Simulation summary

Crystal; Space group; Case; Theory; Remark; Result; experiment
GeSi5N8; Pm, No. 6; Al-for-Si substitution (site 4 of 5), 10% Al doping; HSEsol; -; "calculated widest gap near the Fermi level 4.936 eV; calculated gap between filled and empty levels 0.000 eV; largest spin moment on one atom 0.244 μB"; -
CaH4CdO4; -; 2D sheet; HSE06@PBE; -; "calculated widest gap near the Fermi level 4.423 eV; calculated gap between filled and empty levels 4.423 eV"; -
HInO2; Pmn21, No. 31; F-for-O substitution (4-fold site), 1/16 substitution; GGA-PBE; -; "calculated widest gap near the Fermi level 1.519 eV; calculated gap between filled and empty levels 0.000 eV"; HInO2 (Pmn21): optical gap = 3.7 eV (at an unstated temperature, by diffuse reflectance, on a powder)
Zn2Cd2S3Se; Pm, No. 6; -; PBEsol+D3(BJ); -; "calculated widest gap near the Fermi level 1.071 eV; calculated gap between filled and empty levels 1.071 eV"; -
germanium diselenide; -; 2D sheet; PBE+D3(BJ); -; "calculated widest gap near the Fermi level 0.574 eV; calculated gap between filled and empty levels 0.574 eV"; -
TlBS3; P21/c, No. 14; -; HSEsol; -; "calculated widest gap near the Fermi level 2.518 eV; calculated gap between filled and empty levels 2.518 eV"; -
willemite-II silicon nitride; -; In-for-Si substitution, 8.33% In doping; r2SCANh; -; "calculated widest gap near the Fermi level 4.641 eV; calculated gap between filled and empty levels 0.000 eV; net spin moment of the cell 0.986 μB; largest spin moment on one atom 0.093 μB"; undoped Si3N4 (amorphous): band gap = 5.0 eV (approximate value)
ilmenite-type lithium metaarsenate; -; Cl-for-O substitution, 1/24 substitution; HSE06@PBE; doubtful: the cells may differ in a second way, such as a distortion that only some of them made, so their differences needn't come from the stated change; "calculated widest gap near the Fermi level 2.895 eV; calculated gap between filled and empty levels 1.277 eV"; -
Sb4S3Te3; -; sheet; HSE06@PBE; -; "calculated widest gap near the Fermi level 1.280 eV; calculated gap between filled and empty levels 1.280 eV"; -
monoclinic gallium(III) selenide; -; -; DFT-LDA; -; "calculated widest gap near the Fermi level 0.916 eV; calculated gap between filled and empty levels 0.916 eV"; band gap = 1.98 eV (β, 300 K, indirect, optical absorption)
GaScN2; R-3m, No. 166; Al-for-Ga substitution, biaxially strained by +1% in the (0001) plane ({111} in cubic notation), substituted fraction 1/7; WC; -; "calculated widest gap near the Fermi level 1.329 eV; calculated gap between filled and empty levels 1.329 eV"; -
Ge3Si3N8; Imm2; Bi substituting for Ge (4-fold site), 1 in 6; GGA-PBEsol; -; "calculated widest gap near the Fermi level 0.679 eV; calculated gap between filled and empty levels 0.000 eV"; -
SiO2; P1; neutral O vacancy (site 4 of 8), 24-atom cell; rVV10; -; "calculated widest gap near the Fermi level 4.647 eV; calculated gap between filled and empty levels 4.647 eV"; undoped SiO2 (amorphous, fused silica): band gap = 9.0 eV (298 K)
HZO; Pc, No. 7; neutral O vacancy (site 4 of 4), simulation box of 24 atoms; DFT-LDA; -; "calculated widest gap near the Fermi level 2.586 eV; calculated gap between filled and empty levels 0.891 eV"; -
lithium hexafluorophosphate; R-3, No. 148; Sb-for-P substitution, 1/4 substitution; HSE06@PBE; -; "calculated widest gap near the Fermi level 7.995 eV; calculated gap between filled and empty levels 7.995 eV"; -
Na2SeO4; Fddd; -; HSEsol; -; "calculated widest gap near the Fermi level 5.428 eV; calculated gap between filled and empty levels 5.428 eV"; -
skippenite (Bi2Se2Te); R-3m; neutral Bi-on-Se antisite, 35-atom cell; HSE; -; "calculated widest gap near the Fermi level 0.579 eV; calculated gap between filled and empty levels 0.157 eV; largest spin moment on one atom 0.131 μB"; undoped Bi2Se2Te (alloy, R-3m): band gap = 0.25 eV (ARPES at 10-80 K)
In5AlP6; Pm; As substituting for P (site 3 of 6), 1 in 12; PBE+D3(BJ); -; "calculated widest gap near the Fermi level 0.632 eV; calculated gap between filled and empty levels 0.632 eV"; -
InSc4N5; R-3m, No. 166; S-for-N substitution (site 3 of 3), 1/15 substitution; GGA-PBEsol; -; "calculated widest gap near the Fermi level 0.378 eV; calculated gap between filled and empty levels 0.000 eV"; -
rhombohedral aluminum carbide; -; -; B3LYP; -; "calculated widest gap near the Fermi level 2.881 eV; calculated gap between filled and empty levels 2.881 eV"; band gap = 3.0 eV (approximate value)
SnPb3S4; P4/mmm, No. 123; neutral S vacancy (next to 5 Pb and 1 Sn), simulation box of 32 atoms; PBE0; -; "calculated widest gap near the Fermi level 0.629 eV; calculated gap between filled and empty levels 0.629 eV"; -
V2FeMnLi2O8; C2/m, No. 12; neutral O vacancy (next to 1 Fe, 1 Li and 1 V), simulation box of 42 atoms; HSEsol; -; "calculated widest gap near the Fermi level 1.653 eV; calculated gap between filled and empty levels 1.653 eV; net spin moment of the cell 27 μB; largest spin moment on one atom 4.050 μB"; -
PtSn2S3Se3; -; neutral Se vacancy (site 1 of 3) in a sheet, simulation box of 27 atoms; GGA-PBEsol; -; "calculated widest gap near the Fermi level 0.488 eV; calculated gap between filled and empty levels 0.488 eV"; -
AlGaInP3; P3m1, No. 156; Sc-for-In substitution, 1/4 substitution; GGA-PBEsol; -; "calculated widest gap near the Fermi level 1.362 eV; calculated gap between filled and empty levels 1.362 eV"; -